## Ir6Zn3ZrAl2 in Immm
r2SCAN meta-GGA results
lattice parameter a: 4.319 angstrom
b-axis lattice constant: 6.111 angstrom
c: 12.89 angstrom
theoretical density: 14.60 g/cm3
average nearest-neighbor distance: 2.599 angstrom
minimum first-shell distance around Zr: 2.711 angstrom

## Co2Cd2Ge in P-3m1
HSE06 hybrid DFT results
bulk modulus K: 111 GPa

## ZrGd3O in P-4m2
HSE12s results
N(E) within ~0.4 eV of E_F: 0.644 states/eV per atom
highest spin magnetic moment among all atomic sites: 7.165 μ_B

## BiMgRb in P4/nmm
DFT-LDA results
atomic volume: 33.4 Å3/atom

## VTiB4 in P6/mmm, periodic 1/1 multilayer
OFR2 results
atomic volume: 8.1 Å3/atom

## ordered ScOI0.75Br0.25 in Cm
r2SCAN+D3(BJ) results
calculated energy gap: 2.30 eV

## ordered Hf0.5Ti0.5O2 in I41/amd
mBJ results
calculated minimum direct band gap: 4.616 eV

## wurtzite GaP in P63mc
M06-SX results
calculated energy gap: 2.26 eV
experimental value: GaP (P63mc): band gap 2.19 eV (nanostructure, film, 10 K, photoluminescence excitation)

## open-framework Si (Si24), (010) in-plane biaxial strain of +1%, no out-of-plane cell relaxation
DFT-LDA results
calculated minimum direct band gap: 0.493 eV
experimental value: unstrained Si (Cmcm): smallest direct gap 1.51 eV (single crystal, optical absorption)

## NbAlO4 in I-4m2, (001) plane strained biaxially by -1%
r2SCAN meta-GGA results
calculated energy gap: 2.10 eV

## Al2CdS4 in P-42m
HSE03 results
calculated minimum direct band gap: 3.364 eV
experimental value: Al2CdS4 (I-4): band gap 3.82 eV (single crystal, 295 K, transmittance and reflectance)

## Cd4Mg2SeSTe4 in Cm
optB86b-vdW results
conduction-band effective mass: 0.10 m₀

## LiNaSe in P4/nmm
DFT-LDA results
VRH shear modulus G: 22.46 GPa
Hill Young's modulus E_H: 55.68 GPa
elastic stiffness coefficient c11: 73.94 GPa
elastic stiffness coefficient c12: 9.22 GPa
elastic stiffness coefficient c13: 23.06 GPa

## GaAl2BAs4 in P3m1, on the lattice of GaAl2BP4
DFT (PBEsol) results
remark: without LO-TO splitting
highest-frequency Γ mode without LO–TO splitting: 680 cm⁻¹

## In3NAs2 in P3m1, (10-10) plane strained biaxially by -2%
r2SCAN meta-GGA results
remark: without LO-TO splitting
highest-frequency Γ mode without LO–TO splitting: 509 cm⁻¹

## Ni5Re in P-62m
vdW-DF-cx results
atomic volume: 11.1 Å3/atom

## GeSi8C in R3m, (10-10) plane strained biaxially by +0.5%
r2SCAN meta-GGA results
N(E) within ~0.2 eV of E_F: 0.041 states/eV per atom
total energy per atom referenced to zero strain: 0.626 meV per atom
direction-averaged in-plane stress σ_ip (positive for tension): 1.098 GPa

## CdNaCsTe2 in I-4m2
PET-OMat-S (machine-learned potential) results
bulk modulus K: 15 GPa

## Cu3Ba2O5 in Cmmm
DFT-LDA results
N(E) within ~0.4 eV of E_F: 0.310 states/eV per atom

## TiMo2Te6 in R-3
r2SCAN+rVV10 results
lattice parameter a: 6.227 angstrom
c: 21.12 angstrom
theoretical density: 7.061 g/cm3
average nearest-neighbor distance: 2.733 angstrom
mean separation ⟨d⟩ between molybdenum and its 6 closest neighbors: 2.745 angstrom

## Pd2CaPSi in I4mm, using the CaPd2PAs cell parameters
r2SCAN meta-GGA results
ρ(300 K): 31.3 μΩ-cm

## ZnCd5Se3Te3 in P3m1
DFT-LDA results
atomic volume: 28.8 Å3/atom

## MoNbSe3Te in P3m1, (0001) plane strained biaxially by -1%
r2SCAN meta-GGA results
N(E) within ~0.2 eV of E_F: 0.510 states/eV per atom

## TiSe2Br2 in C2/m, using the ZrSe2Br2 cell parameters
evGW@r2SCAN results
calculated energy gap: 2.54 eV